At the r2SCAN+rVV10 level, CuNaO2 (space group C2/m) shows a volume of 11.1 Å³/atom. Experiment gives it a volume of 11.45 Å³/atom (diffraction).
According to r2SCAN+rVV10, NaCaSb (space group P4/nmm) has a volume of 34.4 Å³/atom.
According to r2SCAN, Ba5Ta4O15 (space group P-3m1) has a density of 7.94 g/cm³, an energy above competing phases of -41 meV/atom and a cohesive energy of 6.84 eV/atom.
According to r2SCAN+rVV10, Mn2KAsSe (space group I4mm) has a density of 4.27 g/cm³, an energy above competing phases of -20 meV/atom and a cohesive energy of 3.60 eV/atom.
According to r2SCAN, Rh6Sc2P (space group Fm-3m) (remark: the magnetic order is undecided) has a net moment of 0.00 μB/atom.
At the r2SCAN+rVV10 level, ZrAg2Br6 (space group P-31m) shows a volume of 27.7 Å³/atom.
At the phonons alone in PBEsol, with the spins held in order, at 300 K level, Mn3B4 (space group Immm) shows a phonon-limited resistivity at 300 K of 33.83 μΩ cm and a phonon-limited mean free path of electrons at 300 K of 3.2 nm. Experiment gives it a resistivity of 62 μΩ cm (293 K).
According to r2SCAN+rVV10, Cs3BAs2 (space group C2/c) has a volume of 39.8 Å³/atom.
According to r2SCAN+U, at 0 K, by one route, Fe3Ni2Bi7O18 (space group P3) has a spontaneous polarisation of 96.0 μC/cm².
According to r2SCAN+rVV10, HgLi2B2 (space group P63/mmc) has a calculated band gap of 0.00 eV.
According to r2SCAN+rVV10, InSe (space group Pnnm) has a volume of 26.3 Å³/atom.
According to r2SCAN+rVV10, Ti2O5C2N2 (space group Cm) has a net moment of 0.00 μB/atom.